LiMnF3 (Pm-3m) by DFT (PBEsol) -> average volume per atom 14 Å^3/atom
TaW (Cmmm, orthorhombic) by MS2 -> average volume per atom 16 Å^3/atom
ordered AlP0.25As0.5Sb0.25 (R3m, rhombohedral) by r2SCAN+D4 -> average volume per atom 24 Å^3/atom
BiCoS3 (P4mm), -2% uniaxial strain along [001] by DFT-LDA -> average volume per atom 19 Å^3/atom
rocksalt yttrium monosulfide by r2SCAN meta-GGA -> average volume per atom 21 Å^3/atom [expt.: volume = 20.65 Å³/atom (diffraction)]
B1 germanium carbide by PET-OMat-S (machine-learned potential) -> average volume per atom 11 Å^3/atom
Hf3SiNb2N6 (P-3m1, trigonal), +1.5% uniaxial strain along [11-20] by DFT (PBEsol) -> average volume per atom 11 Å^3/atom
C2Si (Imm2, orthorhombic) by r2SCAN meta-GGA -> average volume per atom 9 Å^3/atom
huntite-type LaFe3B4O12, -0.75% biaxial strain in the (0001) plane by PET-OMat-S (machine-learned potential) (remark: not the ground state) -> average volume per atom 10 Å^3/atom [expt.: unstrained LaFe3B4O12 (R32): volume = 10.09 Å³/atom (diffraction)]
AuSbS2 (P3m1), at 0.5 GPa by DFT (PBE) -> average volume per atom 27 Å^3/atom
HfZr2NbO8 (Pmm2, orthorhombic), +3% uniaxial strain along [100] by DFT (PBE) -> average volume per atom 11 Å^3/atom
Ag2InSn (Cmmm), -2% biaxial strain in the (010) plane by DFT (PBE) -> average volume per atom 21 Å^3/atom
Ba2CuH6 (Cmce, orthorhombic) by PET-MAD-S 1.6 (machine-learned potential) -> average volume per atom 13 Å^3/atom
ordered GaP0.25As0.5Sb0.25 (I-42m, tetragonal) by r2SCAN meta-GGA -> average volume per atom 23 Å^3/atom
Cu2InGaO4 (P-3m1), -2.4% biaxial strain in the (0001) plane by DFT (PBE) -> average volume per atom 12 Å^3/atom
VTaGe4 (Pmc21, orthorhombic) by r2SCAN meta-GGA -> average volume per atom 16 Å^3/atom